First-principles data

According to DFT (PBEsol), NaHV$_2$O$_6$ in R3, No. 146 has a formation enthalpy of -2.01 eV atom⁻¹.
At the DFT (PBE) level, Ni$_3$PdGeSi in Pmma, No. 51 (at a pressure of 1.5 GPa) shows a mean density of states in a window of roughly ±0.4 eV centred on E$_F$ of 0.572 states/eV per atom.
According to LAK, MoSiC$_2$ in P3m1, No. 156 (at a pressure of 8 GPa) has a mean density of states in a window of roughly ±0.4 eV centred on E$_F$ of 0.364 states/eV per atom.
At the DFT (PBEsol) level, scandium orthoniobate (ScNbO$_4$) in Cmmm, No. 65 shows a harmonic mean of the directional hole effective masses of 2.062 m₀.
At the MACE-MPA-0+D3(BJ) (machine-learned potential) level, In$_4$As$_3$P in P-43m, No. 215 shows a G$_H$ of 22.22 GPa, a Hill Young's modulus E$_H$ of 59.53 GPa, an elastic stiffness c11 of 78.04 GPa, an elastic stiffness c12 of 53.68 GPa, an elastic stiffness c44 of 33.21 GPa and an isotropic Poisson ratio (VRH) of 0.340.
At the HSE06@PBE level, BiGaO3 in C2/m (-0.8% uniaxial strain along [001]) shows a computed minimum direct band gap of 2.738 eV.
According to DFT (PBE), hafnium zirconate (HfZrO$_4$) in Pc, No. 7 ([100] axis strained uniaxially by -0.5%) has a largest Zr–ligand distance in the first coordination shell of 2.291 Å and a mean transverse normal strain of 0.134 %.
According to DFT (r2SCAN), ilmenite-type lithium metaniobate in R-3, No. 148 has a computed minimum direct band gap of 4.358 eV. Experimentally, LiNbO3 (R3c) has a smallest direct gap of 3.9 eV (single crystal, 298 K, direct transition).
At the DFT (PBE) level, Hf3SiO8 in C2/m shows a harmonic mean of the directional hole effective masses of 2.410 m₀.
At the DFT (r2SCAN) level, Zn$_2$Cd$_4$SSe$_5$ in P3m1, No. 156 (-1% (0001) biaxial strain) shows a strain perpendicular to the (0001) plane of 0.775 %.
At the MS2 level, perovskite KMgF3 in Pm-3m shows an average electron effective mass of 0.51 m₀.
According to PET-OMat-S (machine-learned potential), rock salt scandium(III) nitride in Fm-3m, No. 225 (+2.25% [110]/[001] shear strain) has a lowest ω$_{opt}$(Γ) (< 0 if imaginary) of 273.2 cm^-1.
At the LAK level, strontium lead titanium oxide (Sr$_2$PbTiO$_6$) in P4mm, No. 99 shows an average electron effective mass of 0.36 m₀.
According to DFT (PBE), TiMoRe$_2$ intermetallic in Fm-3m, No. 225 (-3% (110) biaxial strain) (remark: without LO-TO splitting) has a top zone-centre optical mode of 310 cm^-1.
According to DFT (PBE), ScInYN3 in P-3m1 (-0.75% biaxial strain in the (0001) plane) has an average electron effective mass of 0.34 m₀.
According to DFT (PBEsol), Ag6InSn in P4/mmm (remark: doubtful) has a mean density of states in a window of roughly ±0.2 eV centred on E$_F$ of 0.346 states/eV per atom.
According to PET-OMat-S (machine-learned potential), TiZrLi$_4$Si$_2$O$_{10}$ in P4mm, No. 99 (+2.4% (001) biaxial strain) has an E(ε) − E(0) of 7.163 meV atom⁻¹ and an avg. in-plane stress (+ = tension) of 4.431 GPa.
According to TPSS, Si$_8$CGe$_7$ in Amm2, No. 38 ([100] axis strained uniaxially by +2%) has a mean density of states in a window of roughly ±0.4 eV centred on E$_F$ of 0.068 states/eV per atom.
At the DFT (PBEsol) level, indium aluminum arsenide (InAl$_3$As$_4$) in P2/m, No. 10 (at a pressure of 7.5 GPa) shows a computed energy gap of 0.00 eV.
According to PET-OMat-S (machine-learned potential), rock salt yttrium(III) nitride has a G$_H$ of 118.7 GPa, a Hill Young's modulus E$_H$ of 283.2 GPa, an elastic stiffness c11 of 304.8 GPa, an elastic stiffness c12 of 78.02 GPa and an elastic stiffness c44 of 122.4 GPa.
According to LDA (VWN), barium zirconium lead oxide (Ba$_2$ZrPbO$_6$) in P4/mmm, No. 123 has a harmonic mean of the directional hole effective masses of 0.867 m₀.
At the DFT (PBE) level, Al$_2$AsSb in P-4m2, No. 115 shows a polycrystalline shear wave velocity of 2.935 km s⁻¹ and a Debye temperature from elastic constants of 324.4 K.
At the PET-OMat-S+D3(BJ) (machine-learned potential) level, Cd5Se4Te in I-4m2 shows an atomic volume of 29.8 Å3/atom.
At the PET-OMat-S (machine-learned potential) level, iridium monosilicide (IrSi) in P2$_1$3, No. 198 shows an atomic volume of 13.6 Å3/atom. When IrSi (Pnma) is measured, the volume is 13.99 Å³/atom (diffraction).
At the DFT (PBEsol) level, Cs2LiSbBr6 in Amm2 shows a harmonic mean of the directional hole effective masses of 1.549 m₀.
At the DFT (PBEsol) level, Cd$_5$STe$_4$ in R3m, No. 160 ([11-20] axis strained uniaxially by +1.6%) shows a mean transverse normal strain of -0.551 %.
At the DFT (PBE) level, PdAu$_2$In$_3$ intermetallic in R3m, No. 160 (+1% (0001) biaxial strain) shows an atomic volume of 23.2 Å3/atom.
At the r2SCAN+SOC level, beryllium cadmium mercury selenide (BeCdHgSe$_3$) in P3m1, No. 156 shows an average electron effective mass of 0.08 m₀.
At the hybrid DFT (HSE06) level, niobium tungsten molybdenum oxide (Nb$_2$WMoO$_8$) in C2/m, No. 12 shows a largest single-site spin moment (m$_{max}$) of 1.218 Bohr magnetons.
According to PET-MAD-S 1.6 (machine-learned potential), hafnium zirconium sulfide (HfZr$_3$S$_8$) in P-4m2, No. 115 (at a pressure of 6 GPa) has an atomic volume of 19.8 Å3/atom.
According to PET-MAD-S 1.6 (machine-learned potential), barium yttrium protactinium oxide (Ba$_2$YPaO$_6$) in Fm-3m, No. 225 (at a pressure of 10 GPa) has an atomic volume of 15.9 Å3/atom.
At the optB88-vdW level, 1T-hafnium(IV) selenide in P-3m1, No. 164 (-1.6% (0001) biaxial strain) shows an atomic volume of 24.8 Å3/atom.